Computed values

According to SCAN, Ga₂Ca₃O₆ (I4/mmm) has a V/N of 12.2 Å³ per atom.
According to r2SCAN, Ag₄TiMg (Cmmm) (uniaxial [100] strain of +0.75%) has a density of states within about 0.2 eV of the Fermi energy of 0.449 states/eV per atom, a strain energy of 0.537 meV/atom and a σ_uniaxial (tensile > 0) of 1.186 GPa.
At the PBEsol level, Mg4Zn4S7Se (P3m1) (+3% biaxial strain in the (10-10) plane) shows a V/N of 21.9 Å³ per atom.
According to AM05, HfTiAg10 (I4/mmm) (-0.5% uniaxial strain along [001]) has a density of states within about 0.4 eV of the Fermi energy of 0.572 states/eV per atom.
At the PET-MAD-S 1.6+D3(BJ) (machine-learned potential) level, AuCl₃ (gold(III) chloride) (P2₁/c) shows a V/N of 25.6 Å³ per atom. In the lab, AuCl3 (P21/c) shows a volume of 26.81 Å³/atom (diffraction).
At the HSE06 level, AuAgK₂Rb₂P₂ (Pm) (+1.5% (010) biaxial strain, out-of-plane dimension fixed) shows a ⟨dNN⟩ of 2.945 Å, a distance from silver to the closest atom in its first coordination shell of 2.453 Å and a longest Ag–neighbour distance in the first coordination sphere of 2.461 Å.
At the r2SCAN level, CoSrSb (P6₃/mmc) shows a calculated energy band gap of 0.00 eV.
At the PBEsol level, Mg₄HgSe₂Te₃ (R3m) (uniaxial [11-20] strain of -1.6%) shows a V/N of 30.6 Å³ per atom.